Simulation summary

r²SCAN gives Zr2Hf6CN7 (space group Pmmm, orthorhombic) a density of electronic states g(E) within roughly 0.4 eV on either side of the Fermi level of 0.267 states/eV per atom. GGA-PBEsol gives the neutral Sr vacancy (V_Sr) in WLuSr2O6 (space group C2/m, monoclinic) (supercell size: 30 atoms, reference: pure elements) a formation energy E_f of 2.15 eV. r²SCAN gives Al3PdMg3Ge2(10-10) (space group P-62m, hexagonal) (t_film = 17.5 Å) a workfunction of 3.93 eV. evGW0@r2SCAN predicts that AlSc4Y3N8 (space group P2, monoclinic) has a calculated widest band gap in the vicinity of the Fermi level of 0.784 eV and a calculated E_gap (HOMO-LUMO) of 0.784 eV. r2SCAN+D3(BJ) gives a sheet of Cu2SnCl6 (space group R-3) (2 layers) a hole eff. mass (directional harmonic avg.) of 2.190 m0. r²SCAN gives CuCsF3(101) (space group P4/mbm, tetragonal) (t_film = 8.4 Å) a surface energy of 0.38 J/m². r²SCAN gives BaSrZn2SiSn(11-20) (space group P3m1, trigonal) (t_film = 4.4 Å) a calculated band-gap energy of 0.59 eV. HSE predicts that Sn at the Ca position (Sn_Ca) in titanite-type CaGe2O5 (space group C2/c, monoclinic) (substituted fraction x = 1/4) has a substitutional energy of 5.41 eV. HSE predicts that Hf3TaNb2C6 (space group C2/m) has a density of electronic states g(E) within roughly 0.4 eV on either side of the Fermi level of 0.248 states/eV per atom. PET-OMat-S (machine-learned potential) gives Sn at the Al position (Sn_Al) (next to 10 Al and 3 Co) in Al5Co2 (space group P63/mmc, hexagonal) (substituted fraction x = 1/20) a substitutional energy of 1.14 eV. GGA-PBEsol predicts that N at the O position (N_O) (next to 1 W) in tungsten trioxide (WO3) (space group P63cm, hexagonal) (substituted fraction x = 1/18) has a cell spin magnetic moment of 1 μB and a largest on-site spin moment of 0.420 μB. SevenNet-0 (machine-learned potential) predicts that Al3Mn2Si2 (space group Cm, monoclinic) has a VRH shear modulus G of 55.34 GPa, an isotropic Young's modulus in the Voigt–Reuss–Hill (VRH) scheme of 146.9 GPa, a ν (Hill average) of 0.328, an aggregate compressional wave velocity VP of 6.943 km/s, a polycrystalline shear wave velocity of 3.516 km/s and a Debye temperature from elastic constants of 497.9 K. GGA-PBEsol gives a (010) film of Ba3Cu2O5 (about 8 Å thick (on the ordered crystal's own axes), with Sr for the outermost Ba) a net magnetic moment μ of 0.10 μ_B/atom. r²SCAN predicts that BiLuO4(100) (space group P21/c, monoclinic) (t_film = 7.6 Å) has an electron affinity of 4.89 eV. MACE-MPA-0 (machine-learned potential) gives Sb substituting for V in B2 VRu (space group Pm-3m) (1 in 16) a substitutional energy of 0.58 eV. SG4 predicts that Sn2HfBaO7 (space group C2, monoclinic) has a hole eff. mass (directional harmonic avg.) of 2.727 m0. r2SCAN+D3(BJ)-ATM predicts that Ti6CN2(001) (space group P42/mnm, tetragonal) (t_film = 18.2 Å) has a workfunction of 3.03 eV. LDA gives the (110) surface of Sc2RuNi (space group P4/mmm) (13.5 Å film) a workfunction of 4.18 eV. HSE predicts that a sheet of CaOCl has a calculated widest band gap in the vicinity of the Fermi level of 5.252 eV and a calculated E_gap (HOMO-LUMO) of 5.252 eV. r2SCAN+D3(BJ)-ATM gives a neutral Sb-on-Ga antisite in GaAl3As2Sb2 (space group P-4m2) (32-atom cell) a cell spin magnetic moment of 0.000 μB and a largest on-site spin moment of 0.000 μB. BEEF-vdW gives the (100) surface of AuAg4In (space group Cmmm) (4.1 Å film) (remark: doubtful: it includes the strain energy of another functional's geometry) a surface energy of 0.75 J/m². HSE gives the (100) surface of Ti2Pt (space group I4/mmm) (9.4 Å film) a calculated band-gap energy of 0.00 eV. HSE gives Si at the As position (Si_As) (8-fold site) in InIr4La2As3 (space group P-4m2, tetragonal) (substituted fraction x = 1/12) a substitutional energy of -0.05 eV. GGA-PBEsol predicts that Ag2Mg4Ca (space group P42/mnm, tetragonal) has a density of electronic states g(E) within roughly 0.4 eV on either side of the Fermi level of 0.417 states/eV per atom. r²SCAN gives Pt6Y2Si(100) (space group C2/m, monoclinic) (t_film = 9.3 Å) a density of electronic states g(E) within roughly 0.2 eV on either side of the Fermi level of 0.470 states/eV per atom. r2SCAN+rVV10 gives α-quartz silica(0001) (t_film = 7.3 Å) a calculated minimum vertical band gap of 4.323 eV. As measured, bulk SiO2 (P42/mnm) has an optical gap of 8.75 eV (single crystal, 290 K, optical absorption threshold). HSE12s gives SrPd2Bi2 (space group P-1) a density of electronic states g(E) within roughly 0.4 eV on either side of the Fermi level of 0.392 states/eV per atom. HSE predicts that Ni6CoHf2 (space group C2/m, monoclinic) has a calculated band-gap energy of 0.00 eV. r²SCAN gives Ru at the Rh position (Ru_Rh) (next to 8 Pt and 4 Rh) in PdPt4Rh3 (space group C2/m, monoclinic) (substituted fraction x = 1/12) a density of electronic states g(E) within roughly 0.4 eV on either side of the Fermi level of 1.506 states/eV per atom. r2SCAN+D3(BJ) predicts that a sheet of ZnAs2F12 (space group P-1) (2 layers) has an effective mass of electrons of 0.70 m0. HSE gives Ge substituting for Sb (site 1 of 4) in Al7P2AsSb4 (space group R3m) (1 in 16) (remark: doubtful: differences from other cells or methods may come from unequal k-meshes, smearings or other settings) a calculated widest band gap in the vicinity of the Fermi level of 0.914 eV. MACE-MPA-0+D3(BJ) (machine-learned potential) gives Zn substituting for Al (site 1 of 2) in Al2TiO5 (space group Cmc21) (1 in 12) a substitutional energy of 5.14 eV.